Simulation summary

- CuMg [No. 221], sheared by +0.75% between the [001] and [110] axes: EAM (force field) (remark: without LO-TO splitting) highest Γ-point phonon frequency 265 cm^-1
- Pt$_3$HgO$_6$ [No. 65]: AM05 (remark: doubtful: it includes the strain energy of another functional's geometry) E$_{form}$ -0.56 eV per atom
- YRe$_2$SiC [No. 63], +1% [001] uniaxial strain: r2SCAN longest Si–neighbour distance in the first coordination sphere 2.493 Å, average strain perpendicular to the loading direction -0.340 %
- Ge2SSe [P1]: rVV10 computed VBM–CBM gap 1.09 eV [observed: Ge2SSe (alloy, Pnma): band gap 1.28 eV (optical absorption)]
- In$_2$GaAlS$_6$ [No. 8]: MACE-MPA-0 (machine-learned potential) atomic volume 21.7 Å³ per atom
- InGaAl₂Se₆ [R3, no. 146], uniaxial strain ε = +2% along [11-20]: GW (G0W0 from PBEsol) (remark: doubtful: the step to a band edge, which was taken from another method's bands, may not hold here) computed VBM–CBM gap 0.74 eV
- Ta$_2$HfSi$_6$ [No. 21], constrained to the Ta$_2$VSi$_6$ lattice: PBEsol mean nearest-neighbour distance 2.530 Å, average Hf-site bond length (10 nearest neighbors) 2.659 Å
- rock-salt ScN [No. 225]: PBE Voigt-Reuss-Hill Poisson ratio ν$_{VRH}$ 0.191, longitudinal acoustic velocity (polycrystalline average) 9.796 km s⁻¹, transverse sound velocity v$_t$ of the polycrystalline aggregate 6.057 km s⁻¹, elastic-constant Debye temperature T$_D$ 880.3 K [observed: Debye temperature 721 K]
- Ga8P7Sb [Cm]: PBE computed E$_g$^dir 0.417 eV
- TiSiO$_4$ [No. 65]: PBEsol harmonic mean of the directional hole effective masses 1.773 m_e, G$_H$ 149.6 GPa, Young's modulus (Voigt–Reuss–Hill average) 375.8 GPa, Voigt-Reuss-Hill Poisson ratio ν$_{VRH}$ 0.256, longitudinal acoustic velocity (polycrystalline average) 10.36 km s⁻¹
- Mn$_2$Co$_2$N [No. 123]: PET-OMat-S (machine-learned potential) (remark: without LO-TO splitting) highest Γ-point phonon frequency 727 cm^-1
- W$_3$MoO$_{12}$ [No. 25], (001)-plane biaxial strain: -1.5%: PBEsol (remark: doubtful) harmonic mean of the directional hole effective masses 1.583 m_e, strain energy E$_s$ 9.063 meV per atom